DFT results

According to DFT (r2SCAN), Sc2Te3 (R-3) (remark: without LO-TO splitting) has a highest optical phonon frequency at Γ of 274 cm⁻¹. According to OFR2, Ta2VRh (P4/mmm) has a formation energy of -0.30 eV/atom. According to DFT (r2SCAN), SrCa3S4 (P4/mmm) (-1.5% uniaxial strain along [110]) (remark: without LO-TO splitting) has a highest optical phonon frequency at Γ of 289 cm⁻¹. At the DFT (r2SCAN) level, Lu1 N2 O1 Ta1 (Pmc21) shows an average volume per atom of 12.4 Å3/atom. According to PET-OMat-S (machine-learned potential), Si3GeS4Se4 (P1) has a polycrystalline transverse sound velocity of 2.085 km/s and a Debye temperature from elastic wave velocities of 231.2 K. At the rev-vdW-DF2 level, In1 K1 Se2 (P-3m1) shows a K0 of 37 GPa. In experiments on unstrained GaSe (R3m), the band gap is 2.0 eV. According to rVV10, γ-gallium(II) selenide (-2% uniaxial strain along [1-100]) has a calculated min. direct gap of 0.463 eV. At the hybrid DFT (HSE06) level, K2PbSnP2 (P3m1) shows a calculated min. direct gap of 1.100 eV. At the DFT-PBEsol level, Ru3 Ti2 (I4/mmm) shows an average volume per atom of 14.1 Å3/atom. Measurements on GaAs (phase not stated) find a band gap of 1.43 eV (E0 gap). According to LAK, GaAs (P42/mnm) has a calculated electronic band gap of 1.03 eV. At the DFT-PBEsol level, CsK2LaI6 (R3) shows a polycrystalline shear modulus in the Voigt-Reuss-Hill approximation of 2.29 GPa, a VRH Young's modulus of 6.25 GPa, an elastic modulus C11 of 11.69 GPa, an elastic modulus C12 of 8.18 GPa, an elastic modulus C13 of 5.88 GPa and an elastic modulus C33 of 8.96 GPa. At the DFT (r2SCAN) level, In1 S1 Te1 Y1 (R3m) shows a formation energy of -1.39 eV/atom.